First-principles data

Measurements on Cu2GeSe3 (Cc) find a volume of 21.48 Å³/atom (293 K, diffraction). r2SCAN predicts that orthorhombic Cu<sub>2</sub>GeSe<sub>3</sub> has an atomic volume of 21.6 Å³ per atom. PET-MAD-S 1.6 (machine-learned potential) predicts that TiMoGeC3 (P3m1) (-0.8% biaxial strain in the (0001) plane) has an atomic volume of 12.6 Å³ per atom. In experiments on PdSc (Pm-3m), the volume is 17.69 Å³/atom (diffraction). r2SCAN predicts that PdSc (Pm-3m, cubic) has an atomic volume of 17.9 Å³ per atom. PBEsol gives wurtzite-kesterite Ag<sub>2</sub>S<sub>4</sub>SnZn an electron band mass of 0.09 m0. WC predicts that NaPd<sub>2</sub> (Fd-3m, cubic) has a DOS near E<sub>F</sub> (about ±0.2 eV) of 0.508 states/eV per atom. PBEsol gives Ga<sub>2</sub>Te<sub>5</sub> (I4/m, tetragonal) (uniaxial strain ε = +2.25% along [100]) (remark: without LO-TO splitting) a top zone-centre optical mode of 231 cm^-1. HSE06 predicts that Zn4SSe2Te (I-42m) has a computed minimum vertical band gap of 2.411 eV. PBEsol gives As<sub>2</sub>Bi<sub>6</sub>La<sub>3</sub>Sb (C2/m, monoclinic) a density ρ of 9.643 g/cm3, a mean NN distance of 3.224 Å, a lattice parameter along the a axis of 12.26 Å, a lattice constant b of 6.575 Å, a lattice constant c of 8.349 Å and a β (conventional cell) of 96.17 deg. PET-OMat-S (machine-learned potential) predicts that CrNb<sub>3</sub>V<sub>2</sub> (Cmmm, orthorhombic) has a bulk modulus B<sub>0</sub> of 175 GPa. HSE06 predicts that Ti2FeIr2NiAl2 (P-4m2) has a DOS near E<sub>F</sub> (about ±0.2 eV) of 0.256 states/eV per atom, a G<sub>Hill</sub> of 108.0 GPa, a Young's modulus (Voigt–Reuss–Hill average) of 279.3 GPa, a c<sub>11</sub> of 398.6 GPa, a c<sub>12</sub> of 102.6 GPa and a c<sub>13</sub> of 171.7 GPa. MACE-MPA-0 (machine-learned potential) gives HgSSeZn (Cc, monoclinic) (remark: without LO-TO splitting) a top zone-centre optical mode of 269 cm^-1. PBEsol predicts that RuAsP (Pmn21) (+2% biaxial strain in the (001) plane) has an E<sub>strain</sub> of 15.35 meV per atom and a half-trace of the in-plane stress tensor (compression negative) of 7.732 GPa.